| crystal | symmetry | system | theory | remark | result | observed |
|---|---|---|---|---|---|---|
| CdPbSSe | R3m, rhombohedral | - | r2SCANh | - | calculated band gap 1.66 eV | - |
| KNaTeCl₆ | P312, trigonal | - | r2SCAN+D3(BJ)-ATM | - | mean electronic relative permittivity 2.952; long-wavelength refractive index (mean over directions) 1.718; birefringence (extraordinary less ordinary index) -0.045 | - |
| kotulskite (PdTe) | P63/mmc | - | r²SCAN | - | volume 21.8 Å³/atom | volume = 21.17 Å³/atom (diffraction) |
| ordered YSb₀.₅As₀.₅ | P4/mmm, tetragonal | - | GGA-PBEsol | - | bulk modulus 73 GPa | - |
| TiWAl | Cmcm, orthorhombic | - | r²SCAN | - | phonon-limited resistivity at 300 K 34.9 μΩ cm | - |
| CrMn₂Ga | Fm3̄m, cubic | +2.4% biaxial strain in the (001) plane, other dimensions held | PET-OMat-S (machine-learned potential) | - | lowest optical phonon at the zone centre (negative if imaginary) 132.0 cm⁻¹ | - |
| Pd3MgCu2 | P-3m1 | on the lattice of Pd3AgCu2 | HSEsol+SOC | - | density of states within about 0.2 eV of the Fermi level 0.285 states/eV per atom | - |
| KLaSTe | R3m, rhombohedral | - | vdW-DF3-opt2 | - | energy of formation -1.76 eV/atom | - |
| Ru4CoAl5 | P4/mmm | - | r2SCAN-L | - | volume 13.0 Å³/atom | - |
| SrAu₂Zn₂ | Fmmm, orthorhombic | - | HSE | - | volume 21.9 Å³/atom | - |
| VRuPdAu | Pmmm | - | GGA-PBEsol | without LO-TO splitting | top optical phonon 224 cm-1 | - |
| WC-type MoN | P-6m2 | +3.6% shear strain between [11-20] and [0001] | GGA-PBEsol | - | density of states within about 0.2 eV of the Fermi level 0.543 states/eV per atom; mean Fermi velocity 6.130 10⁵ m/s; energy relative to the unstrained cell 4.802 meV/atom; shear stress 4.600 GPa | - |
| Hf2NbRh6Zn3 | Immm | -2.25% uniaxial strain along [010] | HSEsol | - | calculated band gap 0.00 eV | - |
| NaRhSe₂ | R3̄m, rhombohedral | - | r²SCAN | - | hole mass (harmonic mean over directions) 1.606 m_e | - |
| SiHF3 | Cmc21 | at 6 GPa | rVV10 | without LO-TO splitting | top optical phonon 2394 cm-1 | - |
| TiPd₇ | Fm3̄m, cubic | - | r2SCAN+SOC | - | volume 14.9 Å³/atom | - |